| crystal | symmetry | system | method | remark | result | measured |
|---|---|---|---|---|---|---|
| AuNi₂Sn | Ama2 | - | GGA-PBEsol | - | volumetric mass density 12.43 g cm⁻³; mean nearest-neighbour (NN) spacing 2.583 Å; unit-cell edge length a 4.424 Å; cell length b 9.738 Å; unit-cell parameter c 5.373 Å; mean bond length between the Ni site and its 12 nearest neighbours 2.730 Å | - |
| ScIn₂Mn₃O₉ | P3̄c1 | - | PBE+U | - | unit-cell edge length a 5.988 Å; unit-cell parameter c 11.51 Å | - |
| ordered Hf₀.₆Zr₀.₄S₂ | C2/m | +2% [010] uniaxial strain | HSE06@PBE | - | calculated energy band gap 1.68 eV | - |
| ordered ZnS₀.₈Te₀.₂ | R3̄m | - | GGA-PBEsol | - | DOS near EF (about ±0.2 eV) 0.155 states/eV per atom | - |
| hcp osmium | - | under biaxial strain of +2.25% in the (0001) plane | GGA-PBEsol | - | unit-cell edge length a 2.791 Å; unit-cell parameter c 4.256 Å; volumetric mass density 22.00 g cm⁻³; mean nearest-neighbour (NN) spacing 2.669 Å; minimum first-shell coordination distance d_min of Os 2.669 Å; largest Os–ligand distance in the first coordination shell 2.791 Å | unstrained Os (P63/mmc): density 22.61 g/cm³ (wrought metal); unstrained Os (hcp, P63/mmc): a = 2.734, c = 4.32 Å |
| GaN (gallium(III) nitride) | P6₃/mmc | - | PET-OMAD-S (machine-learned potential) | - | energy relative to wurtzite 569.8 meV atom⁻¹ | - |
| Pb₂FeCoO₆ | Fm3̄m | - | PET-OMat-S (machine-learned potential) | - | frequency of the lowest Γ-point optical mode (negative values denote imaginary frequencies) -176.9 1/cm | - |
| Sb₂TaReO₈ | I4̄ | - | SevenNet-l3i5 (machine-learned potential) | without LO-TO splitting | highest optical phonon frequency at Γ 939 1/cm | - |
| Ba₃SrTa₂O₉ | P3̄m1 | under biaxial strain of -3% in the (0001) plane | DFT-LDA | - | relative change in the (0001) interplanar spacing 4.245 % | - |
| FeRuVO₆ | P4₂nm | - | PBE+U | - | highest spin magnetic moment among all atomic sites 4.210 μB | - |
| NiO (nickel monoxide) | - | two-dimensional (2D) nanosheet | GGA-PBE | - | DOS near EF (about ±0.2 eV) 0.674 states/eV per atom; near-EF spin polarization -38.71 %; highest spin magnetic moment among all atomic sites 0.857 μB | - |
| ordered BaHf₀.₅Zr₀.₅O₃ | P4/mmm | under biaxial strain of -2.4% in the (110) plane | PET-MAD-S 1.6 (machine-learned potential) | - | ΔE vs. the undeformed cell 18.15 meV atom⁻¹; mean in-plane stress σ∥ (positive = tensile) -8.623 GPa | - |
| BiSbSe₂Te | - | two-dimensional (2D) nanosheet, +1% equibiaxial in-plane strain | r2SCAN meta-GGA | without LO-TO splitting | highest optical phonon frequency at Γ 182 1/cm | - |
| Sn5Ge6Si3 | R3m | -1% biaxial strain in the (0001) plane | GFN1-xTB (tight binding) | - | ΔE vs. the undeformed cell 1.758 meV atom⁻¹; mean in-plane stress σ∥ (positive = tensile) -1.106 GPa | - |
| ordered Cd₂Ge₀.₅Si₀.₅O₄ | I4̄ | in the unit cell of Zn₄GeSiO₈ | GGA-PBE | - | mean nearest-neighbour (NN) spacing 1.813 Å; mean bond length between the Cd site and its 4 nearest neighbours 2.134 Å | - |
| NbO₂ (niobium dioxide) | C2/m | under biaxial strain of +2.4% in the (100) plane | SevenNet-l3i5 (machine-learned potential) | - | volume 14.2 Å³ per atom | unstrained NbO2 (I41/a): volume 11.69 Å³/atom (diffraction) |